Simulation summary

[DFT-LDA] tetragonal zirconium sulfide ZrS₂ (P4₂/nmc) (remark: without LO-TO splitting): highest phonon wavenumber at q = 0 (without LO–TO splitting) = 381 cm^-1; vs observed: ZrS2 (P-3m1): highest zone-centre phonon = 335 cm⁻¹ (Raman at room temperature)
[GGA-PBE] orthorhombic barium silver zirconium telluride BaAg₂ZrTe₄ (Cmm2), uniaxial strain ε = +2% along [100] (remark: without LO-TO splitting): highest phonon wavenumber at q = 0 (without LO–TO splitting) = 229 cm^-1
[r2SCAN+D3(BJ)] gamma-GaSe (R3m), biaxially strained by +1.2% in the (0001) plane (remark: without LO-TO splitting): highest phonon wavenumber at q = 0 (without LO–TO splitting) = 305 cm^-1; vs observed: unstrained GaSe (γ, R3m): highest zone-centre phonon = 307.4 cm⁻¹ (single crystal, 298 K, A1 mode, Raman scattering)
[MACE-MPA-0 (machine-learned potential)] orthorhombic ordered PdGe₀.₅Si₀.₅ (Pmc2₁) (remark: without LO-TO splitting): highest phonon wavenumber at q = 0 (without LO–TO splitting) = 298 cm^-1